DFT results

Task: estimate the GGA-PBEsol result for famatinite Cu$_3$SbS$_4$ (under +0.75% shear between [110] and [001]) (remark: doubtful).
Answer: electron-phonon coupling constant λ 0.258 and electrons' mean free path at 300 K 6.657 nm

Task: estimate the r²SCAN result for rock-salt TiN (Fm-3m).
Answer: electron-phonon coupling constant λ 0.761 and electrons' mean free path at 300 K 3.696 nm

Task: estimate the GGA-PBEsol result for Nb (Im-3m).
Answer: electron-phonon coupling constant λ 1.390 and electrons' mean free path at 300 K 2.726 nm
Experimentally, it has an electron–phonon coupling constant of 1 (approximate).

Q: What does GGA-PBEsol give for L12 Pt$_3$Sc (remark: doubtful)?
A: The electron-phonon coupling constant λ is 0.291.

Q: What does r²SCAN give for TaN (P-62m) (+4.5% shear strain between [11-20] and [1-100])?
A: The electron-phonon coupling constant λ is 0.119 and the electrons' mean free path at 300 K is 32.44 nm.

Task: estimate the GGA-PBEsol result for VB (Cmcm) (on the lattice of NiB).
Answer: electron-phonon coupling constant λ 0.167 and electrons' mean free path at 300 K 19.49 nm

Task: estimate the GGA-PBEsol result for LiSr (Pm$\bar{3}$m, No. 221).
Answer: electron-phonon coupling constant λ 0.321 and electrons' mean free path at 300 K 10.20 nm

Task: estimate the GGA-PBEsol result for yttrium hexaboride (Pm$\bar{3}$m, No. 221) (under an applied pressure of 7.5 GPa).
Answer: electron-phonon coupling constant λ 0.944 and electrons' mean free path at 300 K 4.203 nm
As measured, YB6 (hexaboride, Pm-3m) at ambient pressure has an electron–phonon coupling constant of 0.9 (single crystal, tunnelling, tunneling spectroscopy).

Q: What does GGA-PBEsol give for TiAl3 (Cmmm) (on the lattice of CuAl3)?
A: The electron-phonon coupling constant λ is 0.299 and the electrons' mean free path at 300 K is 10.80 nm.

Task: estimate the GGA-PBEsol result for B2 AgMg (under an applied pressure of 15 GPa).
Answer: electron-phonon coupling constant λ 0.160 and electrons' mean free path at 300 K 35.78 nm

Task: estimate the GGA-PBEsol result for face-centered cubic elemental lithium.
Answer: electron-phonon coupling constant λ 0.383 and electrons' mean free path at 300 K 10.48 nm
In experiments on Li (phase not stated), the electron–phonon coupling constant is 0.45 (point-contact (transport-like) lambda, free-electron model, point-contact spectroscopy).

Task: estimate the GGA-PBEsol result for lithium aluminide (Fd$\bar{3}$m, No. 227) (lattice parameters set to LiZn values).
Answer: electron-phonon coupling constant λ 0.241 and electrons' mean free path at 300 K 14.48 nm

Q: What does r²SCAN give for B2 AgSc (Pm$\bar{3}$m, No. 221)?
A: The electron-phonon coupling constant λ is 0.378 and the electrons' mean free path at 300 K is 5.373 nm.

Task: estimate the GGA-PBEsol result for B1 hafnium(III) nitride ((110)-plane biaxial strain: -3.6%, cell clamped out of plane).
Answer: electron-phonon coupling constant λ 0.621 and electrons' mean free path at 300 K 7.805 nm

Q: What does GGA-PBEsol give for CrB-type niobium monoboride?
A: The electron-phonon coupling constant λ is 0.231 and the electrons' mean free path at 300 K is 17.03 nm.

Q: What does r²SCAN give for MoNbN$_2$ (Pmm2, No. 25) (lattice parameters set to WMoN$_2$ values)?
A: The electron-phonon coupling constant λ is 0.525 and the electrons' mean free path at 300 K is 6.472 nm.

Task: estimate the GGA-PBEsol result for infinite-layer CuCaO$_2$ ((100) plane strained biaxially by +2%).
Answer: electron-phonon coupling constant λ 0.123 and electrons' mean free path at 300 K 26.39 nm

Q: What does r²SCAN give for rock-salt zirconium(IV) carbide (Fm$\bar{3}$m, No. 225)?
A: The electron-phonon coupling constant λ is 0.192 and the electrons' mean free path at 300 K is 21.10 nm.

Q: What does GGA-PBEsol give for C54 TiSi2 (Fddd)?
A: The electron-phonon coupling constant λ is 0.272 and the electrons' mean free path at 300 K is 12.39 nm.

Q: What does r²SCAN give for B1 lanthanum monotelluride?
A: The electron-phonon coupling constant λ is 0.499 and the electrons' mean free path at 300 K is 4.884 nm.

Q: What does GGA-PBEsol give for RuLaSi$_3$ (I4mm, No. 107) (remark: doubtful: the k-mesh, or the interpolation on it, may be too coarse)?
A: The electron-phonon coupling constant λ is 0.432.

Q: What does GGA-PBEsol give for fcc calcium metal (Fm$\bar{3}$m, No. 225) ((001) plane strained biaxially by -1.5%) (remark: doubtful)?
A: The electron-phonon coupling constant λ is 0.148.

Task: estimate the r²SCAN result for L12 ScAl3 (Pm-3m).
Answer: electron-phonon coupling constant λ 0.201 and electrons' mean free path at 300 K 22.72 nm

Q: What does r²SCAN give for A15 Nb$_3$Sb (remark: doubtful)?
A: The electron-phonon coupling constant λ is 0.373 and the electrons' mean free path at 300 K is 5.261 nm.
In experiments on it, the electron–phonon coupling constant is 0.3 (A-15, average over Fermi surface, heat capacity).